Experiment gives MnF2 (P42/mnm) a Curie-Weiss temperature of -80 K. r²SCAN+U fit to orders predicts that MnF2 in Pbcn has a spin-wave bandwidth from exchange constants fitted to magnetic orderings of 9 meV, a Weiss temperature θ from a fit to spin-configuration energies of -68 K, a spin-wave velocity (total-energy mapping) of 2.8 km/s and a MFA antiferromagnetic transition temperature T_N by energy-mapping analysis of 78 K.
Measurements on CrCl3 (R-3) find a highest magnon energy of 8 meV (at 5 K, by inelastic neutron scattering, on a single crystal). Measurements on CrCl3 (phase not stated) find a Curie-Weiss temperature of 31 K (Curie-Weiss fit above about 100 K). r²SCAN+U+rVV10 fit to orders gives rhombohedral CrCl3 in R-3 a spin-wave bandwidth from exchange constants fitted to magnetic orderings of 20 meV, a Weiss temperature θ from a fit to spin-configuration energies of 63 K and a Dsw (energy-mapping method) of 19 meV Å².
r²SCAN+U fit to orders gives F4Fe2O in P2/m a spin-wave bandwidth from exchange constants fitted to magnetic orderings of 84 meV, a Weiss temperature θ from a fit to spin-configuration energies of -901 K, a spin-wave velocity (total-energy mapping) of 24.9 km/s and a MFA antiferromagnetic transition temperature T_N by energy-mapping analysis of 808 K.
r²SCAN+U+rVV10 fit to orders gives the cesium iron chloride Cs3Fe2Cl9 in P-3m1 a spin-wave bandwidth from exchange constants fitted to magnetic orderings of 21 meV, a Weiss temperature θ from a fit to spin-configuration energies of -279 K and a spin-wave velocity (total-energy mapping) of 9.1 km/s.
r²SCAN+U fit to orders gives cobaltic fluoride in C2/c a spin-wave bandwidth from exchange constants fitted to magnetic orderings of 68 meV, a Weiss temperature θ from a fit to spin-configuration energies of -563 K, a spin-wave velocity (total-energy mapping) of 22.7 km/s and a MFA antiferromagnetic transition temperature T_N by energy-mapping analysis of 525 K.
r²SCAN+U fit to orders gives the chromium molybdenum fluoride CrMoF6 in P21/c a spin-wave bandwidth from exchange constants fitted to magnetic orderings of 12 meV, a Weiss temperature θ from a fit to spin-configuration energies of -35 K, a spin-wave velocity (total-energy mapping) of 1.5 km/s and a MFA antiferromagnetic transition temperature T_N by energy-mapping analysis of 56 K.
r²SCAN+U fit to orders gives the magnesium nickel cobalt oxide MgNi2Co2O5 in R-3m a spin-wave bandwidth from exchange constants fitted to magnetic orderings of 121 meV, a Weiss temperature θ from a fit to spin-configuration energies of -131 K and a spin-wave velocity (total-energy mapping) of 15.2 km/s.
r²SCAN+U fit to orders predicts that the iron iridium fluoride FeIrF6 in R-3 has a spin-wave bandwidth from exchange constants fitted to magnetic orderings of 2 meV, a Weiss temperature θ from a fit to spin-configuration energies of 10 K and a Dsw (energy-mapping method) of 6 meV Å².
As measured, Rb2MnCl6 (Fm-3m) has a Curie-Weiss temperature of -26 K (K2PtCl6 type). r²SCAN+U fit to orders gives Rb2MnCl6 in Fm-3m a spin-wave bandwidth from exchange constants fitted to magnetic orderings of 2 meV, a Weiss temperature θ from a fit to spin-configuration energies of -16 K, a spin-wave velocity (total-energy mapping) of 1.4 km/s and a MFA antiferromagnetic transition temperature T_N by energy-mapping analysis of 5 K.
r²SCAN+U fit to orders predicts that the actinium cobalt manganese oxide Ac2CoMnO6 in C2/m has a spin-wave bandwidth from exchange constants fitted to magnetic orderings of 172 meV, a Weiss temperature θ from a fit to spin-configuration energies of 494 K and a Dsw (energy-mapping method) of 222 meV Å².
r²SCAN+U fit to orders predicts that the rubidium chromium fluoride RbCrF6 in R-3 has a spin-wave bandwidth from exchange constants fitted to magnetic orderings of 1 meV, a Weiss temperature θ from a fit to spin-configuration energies of 1 K and a Dsw (energy-mapping method) of 2 meV Å².
r²SCAN+U fit to orders gives the cesium nickel oxide CsNiO2 in I-42d a spin-wave bandwidth from exchange constants fitted to magnetic orderings of 215 meV, a Weiss temperature θ from a fit to spin-configuration energies of -1306 K, a spin-wave velocity (total-energy mapping) of 67.7 km/s and a MFA antiferromagnetic transition temperature T_N by energy-mapping analysis of 1226 K.